Calculated properties

TaAu₃ (Pmmn) by MACE-MPA-0 (machine-learned potential) (remark: without LO-TO splitting) -> top optical phonon 143 cm-1
Ag2CdSnSe4 (I-42m) by DFT-PBEsol (remark: without LO-TO splitting) -> top optical phonon 221 cm-1
MgO (magnesium oxide) (R3m) by rigid-ion Morse (force field) (remark: without LO-TO splitting) -> top optical phonon 683 cm-1; vs measured: MgO (rocksalt, Fm-3m): highest zone-centre phonon 396 cm⁻¹ (single crystal, 300 K, infrared spectroscopic ellipsometry)
Pt₂Al₃ (P3̄m1) by DFT-PBEsol (remark: without LO-TO splitting) -> top optical phonon 357 cm-1
Ag₂Cu₂TiTe₄ (I4̄2m) by DFT (r2SCAN) (remark: without LO-TO splitting) -> top optical phonon 274 cm-1
Pd2AuCu3 (P4/mmm) by DFT-PBEsol (remark: without LO-TO splitting) -> top optical phonon 221 cm-1
zircon-type lanthanum vanadate by PET-OMat-S (machine-learned potential) (remark: without LO-TO splitting) -> top optical phonon 838 cm-1; vs measured: LaVO4 (monazite, P21/c): highest zone-centre phonon 881 cm⁻¹ (infrared)
Ti2MoSn (Ama2) by DFT-PBEsol (remark: without LO-TO splitting) -> top optical phonon 295 cm-1
Pb₂HfOS₃ (Immm), fixed Ba₂HfOS₃ cell by DFT (r2SCAN) (remark: doubtful: two programs disagree under PBEsol; without LO-TO splitting) -> top optical phonon 356 cm-1
SrMgTi2SnO8 (Cm) by DFT (r2SCAN) (remark: without LO-TO splitting) -> top optical phonon 698 cm-1
Cs2TeCl4I2 (I4/m) by DFT (r2SCAN) (remark: without LO-TO splitting) -> top optical phonon 260 cm-1
LaCuO₃ (Ama2) by DFT (r2SCAN) (remark: without LO-TO splitting) -> top optical phonon 663 cm-1
YBr₂Cl (P1), fixed ScBr₂Cl cell by rVV10 (remark: without LO-TO splitting) -> top optical phonon 278 cm-1
Cu2ZnCl4 (P-42m) by GFN1-xTB (tight binding) (remark: without LO-TO splitting) -> top optical phonon 257 cm-1
SrAlInSnO₆ (R3) by DFT-PBEsol (remark: without LO-TO splitting) -> top optical phonon 581 cm-1
Tl₄Pt₂S₂TeSe (Cm), fixed Cs₄Pt₂S₂TeSe cell by PET-OMAD-S (machine-learned potential) (remark: without LO-TO splitting) -> top optical phonon 285 cm-1
HfO2 (Pca21), +2.4% shear strain between [100] and [010] by DFT (r2SCAN) (remark: without LO-TO splitting) -> top optical phonon 744 cm-1; vs measured: unstrained HfO2 (P21/c): highest zone-centre phonon 773 cm⁻¹ (Raman scattering)
Ca₂GeO₄ (calcium orthogermanate) (Fddd) by DFT-PBEsol (remark: without LO-TO splitting) -> top optical phonon 738 cm-1
GeSi₅C₅Sn (P3m1), (0001) in-plane biaxial strain of +1.6% by PET-MAD-S 1.6 (machine-learned potential) (remark: without LO-TO splitting) -> top optical phonon 905 cm-1
Ca₂MgRu₂ (Immm) by DFT-PBEsol (remark: without LO-TO splitting) -> top optical phonon 332 cm-1
AgBrCl (P21/m) by r²SCAN+D3(BJ) (remark: without LO-TO splitting) -> top optical phonon 242 cm-1
MgInBi (F4̄3m) by WC (remark: without LO-TO splitting) -> top optical phonon 207 cm-1
AuGaTe₂ (I4̄2d) by rev-vdW-DF2 (remark: without LO-TO splitting) -> top optical phonon 180 cm-1
SbSeCl (C2/m) by r²SCAN+D3(BJ) (remark: without LO-TO splitting) -> top optical phonon 230 cm-1
Mn₂InGe (I4mm) by DFT (r2SCAN) (remark: without LO-TO splitting) -> top optical phonon 253 cm-1
anti-CdI2-type dititanium oxide, -2% axial strain in the [11̄00] direction by SevenNet-l3i5 (machine-learned potential) (remark: without LO-TO splitting) -> top optical phonon 392 cm-1
FeB (iron monoboride) (P6̄m2) by DFT (r2SCAN) (remark: without LO-TO splitting) -> top optical phonon 634 cm-1
In₃AlSb₂As₂ (C2), at 2 gigapascals by DFT (r2SCAN) (remark: without LO-TO splitting) -> top optical phonon 350 cm-1
MoAs₂ (molybdenum diarsenide) (P6₃/mmc), fixed CrAs₂ cell by hybrid DFT (HSE06) (remark: without LO-TO splitting) -> top optical phonon 461 cm-1
PrMn₂GeSi (I4mm) by SevenNet-0 (machine-learned potential) (remark: without LO-TO splitting) -> top optical phonon 333 cm-1
TiTaNbIr (F4̄3m), (001) in-plane biaxial strain of -1% by hybrid DFT (HSE06) (remark: without LO-TO splitting) -> top optical phonon 264 cm-1
Ba₁₀CaLa (I4/mmm), (100) in-plane biaxial strain of +2% by DFT-PBEsol (remark: without LO-TO splitting) -> top optical phonon 116 cm-1